According to PBEsol, scandium(III) sulfide (space group R-3) (external pressure of 0.5 GPa) has a static ε_r of 20.8.
Experimentally, CuAlO2 (R-3m) has a static permittivity of 9.3 (single crystal, in the basal plane, infrared reflectance and fringe fit). At the PBEsol level, delafossite cuprous aluminate (space group R-3m) shows a static ε_r of 9.6.
According to r2SCAN, the beryllium magnesium zinc telluride BeMg2Zn2Te5 (space group R3m) (uniaxial [1-100] strain of -1.2%) has a static ε_r of 8.9.
According to r2SCAN, InAl3PAs3 (space group Pmm2) (uniaxial ε_[010] = -3%, ε_⊥ = 0) has a static ε_r of 10.8.
According to PBEsol, BiScS3 (space group P21/m) has a static ε_r of 26.8.
At the r2SCAN level, cesium peroxide (space group Cmce) (uniaxial [010] strain of +0.75%) shows a static ε_r of 8.6.
At the PBEsol level, CaPbTe2 (space group R-3m) shows a static ε_r of 27.3.
According to PBEsol, cobalt phosphoselenide (space group P213) (remark: doubtful) has a static ε_r of 31.0.
According to PBEsol, SnGeS4 (space group I-4) has a static ε_r of 9.6.
At the r2SCAN level, barium trisulfide (space group Aea2) (uniaxial [010] strain of -2.4%) shows a static ε_r of 9.8.
At the r2SCAN level, Mg2CdHgS2Se2 (space group Pmm2) (+3% biaxial strain in the (010) plane) shows a static ε_r of 10.8.
As measured, unstrained HfSiO4 (amorphous) has a static permittivity of 15. According to PBEsol, scheelite-type hafnium silicate (space group I41/a) (+2.4% (110) biaxial strain, out-of-plane dimension fixed) has a static ε_r of 16.3.